{"compound": "PbZnTe2", "space_group": "R3m", "system": "+2% biaxial strain in the (0001) plane", "method": "rVV10", "mean electron effective mass [electron masses]": 0.44}
{"compound": "ScIn₃S₆", "space_group": "R32", "system": "R32 chemical order, 50% hetero-pairs", "method": "DFT-PBEsol", "volume [Å³ per atom]": 22}
{"compound": "MnB₂", "space_group": "P6/mmm", "system": "uniaxial [0001] strain of +1.2%", "method": "DFT (r2SCAN)", "density of states within about 0.4 eV of the Fermi level [states/eV per atom]": 0.148, "largest spin moment on one atom [μB]": 3.039, "orbital moment of the most magnetic element [μB]": 0.005, "energy relative to the unstrained cell [meV/atom]": 1.058, "uniaxial stress, positive in tension [GPa]": 3.420, "experiment": "unstrained MnB2 (P6/mmm): ordered moment = 2.6 μB (for Mn, by neutron diffraction)"}
{"compound": "MgGa₂SiAs₄", "space_group": "Aem2", "method": "hybrid DFT (HSE06)", "volume [Å³ per atom]": 23}
{"compound": "MoAgCl6", "space_group": "R-3", "method": "PBEsol+DMFT", "largest lasting moment of a d shell in the paramagnet [μB]": 0.920, "largest instantaneous moment of a d shell [μB]": 1.875, "mass enhancement of the quasiparticles": 1.623}
{"compound": "Hf₆ScGaN", "space_group": "P3m1", "method": "DFT-PBEsol", "elastic constant C33 [GPa]": 210.3, "elastic constant C44 [GPa]": 56.18, "Poisson's ratio (Hill average)": 0.311, "longitudinal speed of sound in a polycrystal [km/s]": 3.958, "transverse speed of sound in a polycrystal [km/s]": 2.072, "elastic Debye temperature [K]": 259.3}
{"compound": "Ta₂CrFe", "space_group": "P4/mmm", "method": "DFT (r2SCAN)", "density [g/cm³]": 13.48, "mean distance to the nearest neighbour [Å]": 2.658}
{"compound": "Hf₃ZrO₈", "space_group": "Amm2", "system": "biaxial ε_∥ = +1%, (001) plane", "method": "DFT (r2SCAN)", "longest distance from Zr to its first shell of neighbours [Å]": 2.081, "strain normal to the (001) plane [%]": -0.416}
{"compound": "CrRh₂Ni₉", "space_group": "P4/mmm", "method": "DFT (LDA)", "remark": "doubtful", "transverse speed of sound in a polycrystal [km/s]": 3.329, "elastic Debye temperature [K]": 503.9}
{"compound": "RbNaIrF6", "space_group": "P312", "method": "DFT (LDA)", "net magnetic moment [μB per atom]": 0.1}
{"compound": "C₆H₆N₂O₂Te", "space_group": "P1̄", "system": "biaxial ε_∥ = +2%, (001) plane", "method": "r2SCAN+D3(BJ)", "lattice constant a [Å]": 4.991, "lattice constant b [Å]": 6.293, "lattice constant c [Å]": 12.87, "density [g/cm³]": 2.230, "mean distance to the nearest neighbour [Å]": 1.184, "shortest distance from O to its first shell of neighbours [Å]": 0.991}
{"compound": "CoPt₆Ni₅", "space_group": "Cmmm", "method": "DFT-PBEsol", "net magnetic moment [μB per atom]": 0.6}
{"compound": "Rh₇Ni₅", "space_group": "Pmm2", "method": "DFT-PBEsol", "net magnetic moment [μB per atom]": 0.4}
{"compound": "Cs₂Tl₃I₂Br₃", "space_group": "C2/m", "method": "DFT-PBEsol", "volume [Å³ per atom]": 43}
{"compound": "YTiTa2O8", "space_group": "P2", "method": "r2SCAN+rVV10", "largest spin moment on one atom [μB]": 0.850}
{"compound": "CsLaO₂", "space_group": "R3̄m", "method": "MACE-MPA-0 (machine-learned potential)", "lowest optical phonon at the zone centre (negative if imaginary) [cm⁻¹]": 36.26}